DFT results

Calculations on SrPbHgO2Cl2 in Cm, monoclinic (fixed BaPbHgO2Cl2 cell) with HSE06 hybrid DFT yield a calculated energy band gap of 4.03 eV.
Calculations on HfZr2TaSe8 in P2/m, monoclinic (+2.4% [100] uniaxial strain) with rev-vdW-DF2 yield an average DOS within approximately ±0.4 eV of the Fermi level of 0.327 states/eV per atom, a strain energy per atom of 4.609 meV atom⁻¹ and a uniaxial normal stress (compression negative) of 2.570 GPa.
Calculations on MnO2 in Pnnm, orthorhombic (+0.5% (001) biaxial strain) with DFT-LDA yield an average DOS within approximately ±0.2 eV of the Fermi level of 0.257 states/eV per atom and a largest atomic spin magnetic moment of 2.574 μ_B. When unstrained MnO2 (P42/mnm) is measured, the ordered moment is 2.34 μB (for Mn).
With DFT (PBEsol), we obtain for ordered Ba0.5Sr0.5Nb2O6 in P2/m, monoclinic (+1.2% (100) biaxial strain) an electron band mass of 0.75 m0.
With r2SCAN+D3(BJ)-ATM, we obtain for C10H2CuF12O4 in P-1, triclinic (P = 4 GPa) a cell volume per atom of 9.7 Å3/atom. Experiment gives C10H2CuF12O4 (P-1) at ambient pressure a volume of 12.02 Å³/atom (100 K, diffraction).
With optB86b-vdW+U+SOC, we obtain for TiZrBi in P4/nmm, tetragonal an average DOS within approximately ±0.2 eV of the Fermi level of 1.352 states/eV per atom.
With DFT (PBEsol), we obtain for double perovskite LiLa2NbO6 (+0.5% [001] uniaxial strain) an electron band mass of 2.05 m0.
Calculations on Ni7Ga in I4/mmm (on the lattice of Fe7Ga) with DFT (PBEsol) yield a magnetization M of 0.28 μB/atom.
With MACE-MPA-0 (machine-learned potential), we obtain for Fe2Ni9As in P4/mmm, tetragonal a stiffness matrix element C44 of 98.80 GPa, a ν (Hill average) of 0.318, a longitudinal sound velocity vl (polycrystalline) of 5.977 km s⁻¹, a vt (polycrystal) of 3.086 km s⁻¹ and an elastic Debye temperature θD of 458.3 K.
Calculations on Hf2CoMg in F-43m with PBEsol+DMFT yield a calculated energy band gap of 0.00 eV.
Calculations on Ca4PtAg in C2/c, monoclinic (+2.4% (001) biaxial strain) with DFT (PBEsol) yield a cell volume per atom of 29.8 Å3/atom.
With r2SCAN meta-GGA, we obtain for Sc3Au2Ga4 in C2/m a cell volume per atom of 18.2 Å3/atom.
Calculations on Rh2NiAl4 in R-3m (-3% biaxial strain in the (0001) plane) with HSE06 hybrid DFT yield a calculated energy band gap of 0.00 eV.
With DFT (PBEsol), we obtain for CaSn4Se5 in R-3m a calculated energy band gap of 0.00 eV.
With r2SCAN meta-GGA, we obtain for Ta2Nb2C5 in Cm, monoclinic (+2.4% (001) biaxial strain) a cell volume per atom of 12.5 Å3/atom.
Calculations on hcp Cu in P63/mmc (+4.5% biaxial strain in the (0001) plane, other dimensions held) with ADP (force field) yield a strain energy per atom of 44.66 meV atom⁻¹ and a mean biaxial stress (tension positive) of 12.19 GPa.
With r2SCAN meta-GGA, we obtain for CoAu4Mg3 in I4/mmm, tetragonal a formation energy from the elements of -0.36 eV atom⁻¹.
With r2SCAN meta-GGA, we obtain for CaPd5AlGa in Cmcm, orthorhombic a cell volume per atom of 15.8 Å3/atom.
Calculations on AgTiTe2 in Cm with DFT-LDA yield an average DOS within approximately ±0.4 eV of the Fermi level of 0.754 states/eV per atom.
With r2SCAN meta-GGA, we obtain for NiAl5 in P-3m1, trigonal a cell volume per atom of 14.7 Å3/atom.
Calculations on MnFe5CoGe in P2/m, monoclinic (+3% (100) biaxial strain, out-of-plane dimension fixed) with DFT (PBEsol) yield a magnetization M of 1.84 μB/atom.
With PBEsol+DMFT, we obtain for ordered VSe1.5Te0.5 in P-6m2, hexagonal a calculated energy band gap of 0.00 eV.
Calculations on SrTiF6 in R-3m, rhombohedral with DFT (PBEsol) yield a mass density of 4.029 g/cm³, a ⟨dNN⟩ of 1.966 angstrom, an a-axis length of 7.145 angstrom, a c-axis length of 6.977 angstrom and a mean Ti-site bond distance (CN = 6) of 1.870 angstrom.
With rev-vdW-DF2, we obtain for LiCaCl3 in Cmc2_1, orthorhombic ([001]–[010] shear strain: +1.12%) a strain energy per atom of 0.123 meV atom⁻¹ and a shear stress component of 0.159 GPa.